Computed values

According to PBE, manganese sulfate (MnSO₄) in Cmcm, #63 ((100) plane strained biaxially by +1.5%) has a cell length a of 5.278 Å, a unit-cell parameter b of 8.300 Å, a lattice parameter c of 7.027 Å, a mass density of 3.259 g cm⁻³, an avg. NN distance r_NN of 1.591 Å and a min. S–1NN distance of 1.475 Å. As measured, MnSO4 (Cmcm) has a = 5.267, b = 8.046, c = 6.848 Å (diffraction, on the paper's own axes). As measured, unstrained MnSO4 (α, Cmcm) has a density of 3.47 g/cm³ (X-ray density, from lattice constants).

At the PBE+D3(BJ) level, AlB₅P₆ in Amm2, #38 shows a cell length a of 6.831 Å, a unit-cell parameter b of 3.280 Å, a lattice parameter c of 17.50 Å, a mass density of 2.261 g cm⁻³ and an avg. NN distance r_NN of 1.882 Å.

According to rev-vdW-DF2, NbTiTe₄ in P6̄m2, #187 (under an applied pressure of 4 GPa) has a cell length a of 3.616 Å, a lattice parameter c of 13.22 Å, a mass density of 7.224 g cm⁻³, an avg. NN distance r_NN of 2.764 Å and an avg. NN distance at the Ti site (6 neighbors) of 2.746 Å.

At the r2SCAN level, LaMnO3 in Pnma shows a cell length a of 5.537 Å, a unit-cell parameter b of 7.840 Å, a lattice parameter c of 5.539 Å, a mass density of 6.681 g cm⁻³, an avg. NN distance r_NN of 2.077 Å and a min. La–1NN distance of 2.418 Å. When it is measured, a = 5.735, c = 5.527 Å (orthorhombic perovskite O' (orbital ordered), powder, 300 K, Pnma setting, joint neutron and X-ray Rietveld refinement, on the paper's own axes) and the density is 6.57 g/cm³ (orthorhombic perovskite, 0.02% Mn4+, from lattice constants).

According to PBE, TiNbCSi in R3m has a cell length a of 3.081 Å, a lattice parameter c of 19.95 Å, a mass density of 5.495 g cm⁻³ and an avg. NN distance r_NN of 2.290 Å.

According to LDA, AlInN₂ in Cm, #8 (-1.5% [100] uniaxial strain) has a cell length a of 11.84 Å, a unit-cell parameter b of 3.289 Å, a lattice parameter c of 5.710 Å, a mass density of 5.697 g cm⁻³, an avg. NN distance r_NN of 1.940 Å and a min. In–1NN distance of 2.074 Å.

According to PBE+D3(BJ), WVN₂Se₂ in P4/mmm, #123 ((001) plane strained biaxially by -1.5%) has a cell length a of 3.969 Å, a lattice parameter c of 5.229 Å, a mass density of 8.481 g cm⁻³, an avg. NN distance r_NN of 2.195 Å, a min. Se–1NN distance of 2.615 Å and a longest Se bond length in the first coordination shell of 2.807 Å.

At the PBEsol level, L10 FeNi in P4/mmm, #123 (under an applied pressure of 9 GPa) shows a cell length a of 2.431 Å, a lattice parameter c of 3.499 Å, a mass density of 9.200 g cm⁻³, an avg. NN distance r_NN of 2.431 Å, a min. Ni–1NN distance of 2.431 Å and a longest Ni bond length in the first coordination shell of 2.453 Å. When FeNi (tetrataenite, P4/mmm) at ambient pressure is measured, a = 2.533, c = 3.582 Å (X-ray diffraction) and the density is 8.275 g/cm³ (calculated from cell).

At the PBEsol level, Cs2HgGeCl6 in Amm2 (+0.75% uniaxial strain along [001]) shows a cell length a of 10.45 Å, a unit-cell parameter b of 7.457 Å, a lattice parameter c of 7.560 Å, a mass density of 4.240 g cm⁻³, an avg. NN distance r_NN of 2.764 Å and a min. Cl–1NN distance of 2.389 Å.

According to PBEsol, MoWO₆ in P2₁, #4 has a cell length a of 3.890 Å, a unit-cell parameter b of 7.520 Å, a lattice parameter c of 7.628 Å, a mass density of 5.593 g cm⁻³, an avg. NN distance r_NN of 1.786 Å and a β angle of the conventional unit cell of 90.04 deg.

According to PBE, Ta6CAsN4 in Pm (+1% uniaxial strain along [100]) has a cell length a of 5.502 Å, a unit-cell parameter b of 6.003 Å, a lattice parameter c of 5.462 Å, a mass density of 13.04 g cm⁻³, an avg. NN distance r_NN of 2.128 Å and a min. Ta–1NN distance of 2.023 Å.

According to PBE, Ti₃HfO₈ in P2/m, #10 ((001) plane strained biaxially by -2.4%) has a cell length a of 4.579 Å, a unit-cell parameter b of 2.975 Å, a lattice parameter c of 9.661 Å, a mass density of 5.679 g cm⁻³, an avg. NN distance r_NN of 1.972 Å and a min. Ti–1NN distance of 1.957 Å.

At the PBE level, face-centered cubic iridium shows a cell length a of 3.872 Å, a mass density of 21.99 g cm⁻³, an avg. NN distance r_NN of 2.738 Å and a shortest distance between iridium and a neighbouring atom of 2.738 Å. Experiment gives Ir (Fm-3m) a = 3.839 Å (fcc, 298 K) and a density of 22.65 g/cm³ (fcc, 0 K).

At the PBEsol level, Ni₂Co₂RuSi₁₀ in R3m, #160 shows a cell length a of 3.781 Å, a lattice parameter c of 47.62 Å, a mass density of 5.216 g cm⁻³, an avg. NN distance r_NN of 2.299 Å, a min. Co–1NN distance of 2.240 Å and a longest Co bond length in the first coordination shell of 2.329 Å.

According to PBE+D3(BJ), Mo₂S₃Se in C2/m, #12 ((100) plane strained biaxially by +1.6%) has a cell length a of 25.03 Å, a unit-cell parameter b of 3.231 Å, a lattice parameter c of 5.591 Å, a mass density of 5.522 g cm⁻³, an avg. NN distance r_NN of 2.430 Å and a min. S–1NN distance of 2.406 Å.

According to PBE, erniggliite (Tl₂As₂SnS₆) (+0.5% [0001] uniaxial strain) has a cell length a of 6.762 Å, a lattice parameter c of 7.531 Å, a mass density of 4.842 g cm⁻³, an avg. NN distance r_NN of 2.480 Å, a min. Tl–1NN distance of 3.214 Å and a longest Tl bond length in the first coordination shell of 3.604 Å. Experimentally, unstrained Tl2As2SnS6 (P-3) has a = 6.68, c = 7.164 Å. Experimentally, unstrained Tl2As2SnS6 (erniggliite, P-3) has a density of 5.24 g/cm³ (X-ray density).